DFT results

Formula, Space group, System, Method, Remark, Volume [Å³ per atom], measured
LaFe4Al8, I4/mmm, -2.25% biaxial strain in the (001) plane, r²SCAN+rVV10, doubtful, 14.5, -
Cd2ScZn, No. 225, -, mBEEF, -, 19.4, -
Cu2Ni6Zn, No. 69, -, r2SCAN meta-GGA, -, 10.9, -
Fe2PdPt, No. 47, -, GGA-PBEsol, -, 13.3, -
Cl2Hf, No. 42, -, optB88-vdW, -, 21.0, -
Cu2GaRhSc4, No. 166, -, PET-OMat-S (machine-learned potential), -, 17.6, -
Al2Au3Ca2Pd, No. 156, -, HSEsol+SOC, -, 19.9, -
W2Zr3, No. 139, uniaxial strain ∥ [001]: -1.6%, GGA-PBEsol, -, 19.0, -
Co2Fe3Mn6Ni, No. 8, "Cm chemical order, 33% hetero-pairs", MACE-MPA-0 (machine-learned potential), -, 10.7, -
CFN, No. 107, at 4 GPa, PET-OMat-S+D3(BJ) (machine-learned potential), -, 13.0, -
Pb7Se3Te4, No. 166, -, r2SCAN meta-GGA, -, 32.5, -
AgCrPd2, No. 123, at 16 GPa, GGA-PBEsol, -, 13.7, -
Se2Ti, No. 166, at 2 GPa, HSE06+D3(BJ), -, 21.3, Se2Ti (P-3m1) at ambient pressure: volume 21.60 Å³/atom (diffraction)
La3NbO7, No. 63, -, r2SCAN meta-GGA, -, 14.9, volume 15.01 Å³/atom (diffraction)
Pt3Ti2W, No. 156, -, GGA-PBEsol, -, 15.3, -
CdSbP, R3m, -, vdW-DF-C09, -, 23.3, -